Simulation summary

At the rev-vdW-DF2 level, GaAlNAs [R3m] shows a volume of 16.7 Å³/atom. At the TPSS level, WMo2Si6 [C222] shows a volume of 13.3 Å³/atom. When Cd (P63/mmc) is measured, the volume is 21.59 Å³/atom (diffraction). According to PBEsol, Cd [I4/mmm] has a volume of 21.4 Å³/atom. According to LDA, InBN2 [P-4m2] (uniaxial strain ∥ [110]: +1%) has a volume of 9.8 Å³/atom. At the rigid-ion Morse (force field) level, TiSi2O6 [C222] (under biaxial strain of +1.2% in the (100) plane) shows a volume of 15.7 Å³/atom. According to PBE, vanadium zinc carbide (V4ZnC3) [P63/mmc] has a volume of 10.6 Å³/atom. According to PBE, terbium cobalt germanide (TbCo6Ge6) [P6/mmm] has a volume of 13.6 Å³/atom. According to PBE, HfNbCN [R3m] (uniaxial strain ∥ [1-100]: +3%) has a volume of 11.8 Å³/atom. At the LDA level, the Mg-Au-Ag compound Mg2AuAg [Fm-3m] (under biaxial strain of +3% in the (111) plane) shows a volume of 17.4 Å³/atom. At the MACE-MPA-0 (machine-learned potential) level, lithium scandium oxide (LiScO2) [P41212] shows a volume of 13.3 Å³/atom. According to PBE, hafnium tungsten nitride (HfWN2) [Pmm2] has a volume of 11.0 Å³/atom. At the PET-OMat-S (machine-learned potential) level, SnCSi6 [R3m] (+1.5% biaxial strain in the (0001) plane) shows a volume of 19.5 Å³/atom.